{"compound": "BiScO₃", "space_group": "R3c, no. 161", "method": "HSE03", "theoretical electronic band gap [eV]": 4.04}
{"compound": "GaBAsSb", "space_group": "R3m, no. 160", "method": "PBE+D3(BJ)", "theoretical electronic band gap [eV]": 0.68}
{"compound": "Ti₃HfO₈", "space_group": "C222, no. 21", "system": "+0.75% [100] uniaxial strain", "method": "HSE06", "theoretical electronic band gap [eV]": 3.74}
{"compound": "Zn₅PbS₂Se₄", "space_group": "Cm, no. 8", "method": "PBEsol", "theoretical electronic band gap [eV]": 0.83}
{"compound": "Ge₂STe", "space_group": "Cm, no. 8", "system": "(100) in-plane biaxial strain of -2.25%, no out-of-plane cell relaxation", "method": "GLLB-SC", "theoretical electronic band gap [eV]": 0.39}
{"compound": "YAlO3", "space_group": "R-3c", "system": "on the lattice of YCrO3", "method": "HSE06", "theoretical electronic band gap [eV]": 6.31}
{"compound": "SnGeO₄", "space_group": "P2₁/c, no. 14", "method": "HSE06@PBE", "theoretical electronic band gap [eV]": 2.85}
{"compound": "MoW₂S₉", "space_group": "Cmmm, no. 65", "system": "at p = 0.5 GPa", "method": "PBEsol", "theoretical electronic band gap [eV]": 0.00}
{"compound": "rutile titanium(IV) oxide", "method": "PBEsol", "theoretical electronic band gap [eV]": 1.80, "measured": "band gap 3.0 eV (rutile)"}
{"compound": "AlGaSe₃", "space_group": "Cm, no. 8", "method": "WC", "theoretical electronic band gap [eV]": 0.72}
{"compound": "NiBrI", "space_group": "R3m, no. 160", "system": "ε_biax = -1% in the (0001) plane", "method": "LDA", "theoretical electronic band gap [eV]": 0.00}
{"compound": "Li2TaNbO6", "space_group": "R3", "system": "+3% biaxial strain in the (0001) plane, other dimensions held", "method": "HSE06@PBE", "theoretical electronic band gap [eV]": 5.94}
{"compound": "IrNi3Ge2Si2", "space_group": "Pm", "method": "PBEsol", "theoretical electronic band gap [eV]": 0.00}
{"compound": "Sn₂CuAu", "space_group": "Pnnm, no. 58", "system": "+2% [010] uniaxial strain", "method": "SCAN", "theoretical electronic band gap [eV]": 0.00}
{"compound": "SnSrS₃", "space_group": "P6₃/mmc, no. 194", "method": "LDA", "theoretical electronic band gap [eV]": 0.00}
{"compound": "FePtPdNi", "space_group": "Pmmm", "system": "+2% uniaxial strain along [001]", "method": "PBEsol", "theoretical electronic band gap [eV]": 0.00}
{"compound": "arsenic", "space_group": "Imma, no. 74", "system": "at p = 2 GPa", "method": "LDA", "theoretical electronic band gap [eV]": 0.00, "measured": "As (Cmce) at ambient pressure: band gap 0.29 eV (quoted from a scanning tunnelling study)"}
{"compound": "RuZrSr₃O₇", "space_group": "I4mm, no. 107", "system": "at p = 4 GPa", "method": "r²SCAN+D3(BJ)", "theoretical electronic band gap [eV]": 0.00}
{"compound": "Ti₂LaLiO₆", "space_group": "I4̄2m, no. 121", "method": "HSE06", "theoretical electronic band gap [eV]": 3.51}
{"compound": "Ga3SbSeTe5", "space_group": "Cm", "method": "PBE", "theoretical electronic band gap [eV]": 0.00}
{"compound": "calcite-type zinc(II) carbonate", "method": "HSE06@PBE", "theoretical electronic band gap [eV]": 5.62}
{"compound": "NbTaO₅", "space_group": "Pm, no. 6", "system": "ε_biax = +1.2% in the (001) plane", "method": "HSE06", "theoretical electronic band gap [eV]": 2.80}
{"compound": "bcc lanthanum metal", "system": "at p = 2 GPa", "method": "LDA", "theoretical electronic band gap [eV]": 0.00, "measured": "La (γ, Im-3m) at ambient pressure: band gap 0 eV (metallic, no gap)"}
{"compound": "Pd₂GeSi", "space_group": "Pmc2₁, no. 26", "method": "revPBE", "theoretical electronic band gap [eV]": 0.00}
{"compound": "AlInN₂", "space_group": "P3m1, no. 156", "method": "GW (G0W0@PBE)", "theoretical electronic band gap [eV]": 1.79, "measured": "Al0.5In0.5N (alloy, wurtzite, P63mc): optical gap 2.56 eV (film, sputtered on sapphire, degenerate n-type 10^20-10^21 cm-3, Burstein-Moss shifted)"}
{"compound": "zinc-blende indium mononitride", "system": "+2% [111] uniaxial strain, lateral dimensions fixed", "method": "PBE", "theoretical electronic band gap [eV]": 0.00, "measured": "unstrained InN (zincblende, F-43m): band gap 0.61 eV (direct)"}
{"compound": "AlIn₅N₆", "space_group": "P31m, no. 157", "method": "PBE+D2", "theoretical electronic band gap [eV]": 0.35}
{"compound": "lead zirconate titanate 50/50", "space_group": "R3m, no. 160", "method": "PBE", "theoretical electronic band gap [eV]": 2.58}
{"compound": "TiSi₂O₆", "space_group": "C222, no. 21", "system": "at p = 6 GPa", "method": "HSE06", "theoretical electronic band gap [eV]": 6.09}
{"compound": "SnPbSr₂O₆", "space_group": "C2/m, no. 12", "method": "HSE06@PBE", "theoretical electronic band gap [eV]": 1.81}
{"compound": "bismuth orthotantalate", "space_group": "Cmmm, no. 65", "method": "PBEsol", "theoretical electronic band gap [eV]": 1.74, "measured": "BiTaO4 (P-1): band gap 2.77 eV (powder, UV-visible diffuse reflectance)"}
{"compound": "ZrHf₄Se₁₀", "space_group": "P3̄m1, no. 164", "system": "ε_biax = -0.8% in the (0001) plane", "method": "LDA", "theoretical electronic band gap [eV]": 0.18}